Computed values

formula, symmetry, case, theory, remark, result, expt.
Ca2SnSiO6, C2/m, -, r2SCAN+D3(BJ)-ATM, -, directionally averaged hole effective mass (harmonic mean) 2.076 m0; highest Γ-point phonon frequency of the simulation cell 767.1 cm⁻¹, -
Y2Rh3GaGe4, "P-4m2, No. 115", "neutral antisite gallium on the rhodium sublattice (Ga_Rh) (5-fold site), cell size N_atoms = 30", HSE06, -, DOS within ~0.4 eV of EF 0.302 states/eV per atom, -
1T-platinum diselenide, -, "tellurium incorporated on the platinum sublattice (Te_Pt), 1 out of 9", LDA, doubtful: it includes the strain energy of another functional's geometry, ΔE_sub 1.23 eV, -
Ni2Co5CuAl8, "Amm2, No. 38", -, r2SCAN, -, volume 11.7 Å3/atom, -
TiSn2TaSe8, "C2/m, No. 12", "neutral tin interstitial (Sn_i), 24 atoms per supercell, pure elements as reference", SCAN+rVV10, doubtful: it includes the strain energy of another functional's geometry, E_form 0.95 eV, -
Cd3ZnTe4, "Pmc21, No. 26", -, PET-OMAD-S (machine-learned potential), -, E_form -0.38 eV/atom, -
tellurium dioxide, "Ima2, No. 46", "nitrogen incorporated on the oxygen sublattice (N_O) (site 2 of 3), 1 out of 32", PBEsol, -, ΔE_sub 4.20 eV, -
MgLaPd2Al, "P4/nmm, No. 129", "(100) face, film thickness 6.4 Å", HISS, -, DOS within ~0.2 eV of EF 0.506 states/eV per atom, -
CuCNS, P63mc, -, HSE06, -, theoretical largest energy gap near the Fermi level 3.249 eV; theoretical energy gap between occupied and unoccupied states 3.249 eV, band gap = 3.6 eV
Mg3TaPd4, "P4/mmm, No. 123", "(110) face, film thickness 4.1 Å", PBEsol, doubtful, DOS within ~0.2 eV of EF 0.681 states/eV per atom, -
CaCu2As2, "P-3m1, No. 164", "(11-20) face, film thickness 6.0 Å", r2SCAN+SOC, -, DOS within ~0.2 eV of EF 0.723 states/eV per atom, -
Mg3ZnAl3, "P63/m, No. 176", "(10-10) face, film thickness 13.7 Å", r2SCAN, -, average nearest-neighbor distance ⟨dNN⟩ 2.838 Å; film thickness measured between the outermost atomic centers 12.67 Å; minimum nearest-neighbour distance 2.773 Å, -
NaCuClI, "P3m1, No. 156", "neutral copper-site vacancy (V_Cu), 36 atoms per supercell, pure elements as reference", r2SCAN, doubtful: it includes the strain energy of another functional's geometry, E_form -0.21 eV, -
In3Au2SbP4, "Cm, No. 8", -, PBEsol+D3(BJ), -, DOS within ~0.4 eV of EF 0.469 states/eV per atom, -
Mn3Co3Si2, R3m, -, PET-OMat-S (machine-learned potential), -, volume 11.1 Å3/atom, -
MgO, Fm-3m, "Y substituting for Mg, 1 in 27", HSE06, -, theoretical largest energy gap near the Fermi level 6.050 eV; theoretical energy gap between occupied and unoccupied states 0.000 eV, "undoped MgO (magnesia, Fm-3m): band gap = 7.8 eV"
NiTl2OsO6, "Fm-3m, No. 225", "neutral oxygen-site vacancy (V_O), 40 atoms per supercell, pure elements as reference", r2SCAN, not the ground state, E_form 2.52 eV, -
Pb3SnSe2Te2, R3m, "Sb substituting for Te (next to 6 Pb), 1 in 8", MS1, doubtful: it includes the strain energy of another functional's geometry, ΔE_sub 1.15 eV, -
Na3AlAs2, "Ibam, No. 72", "neutral arsenic-site vacancy (V_As), 48 atoms per supercell, pure elements as reference", PBEsol, -, E_form 2.64 eV, -
La3Ag2Al4, "C2/m, No. 12", "(110) face, film thickness 8.5 Å", MS0, doubtful: it includes the strain energy of another functional's geometry, specific surface energy 0.97 J m⁻², -
Ba6GaSb2, P31m, -, r2SCAN, -, lattice constant a 9.132 Å; length of lattice vector c 5.269 Å, -
BeZnTe2, P-4m2, "neutral Be vacancy, 32-atom cell, from the pure elements", PBEsol+D3(BJ), doubtful: it includes the strain energy of another functional's geometry, E_form 2.06 eV, -
YPdZn, "P-62m, No. 189", -, PBEsol, -, E_form -0.74 eV/atom, -
Sc2Pt3CuSi4, "P-4m2, No. 115", "neutral antisite scandium on the platinum sublattice (Sc_Pt) (5-fold site), 40 atoms per supercell, pure elements as reference", PET-OMat-S (machine-learned potential), -, E_form 3.22 eV, -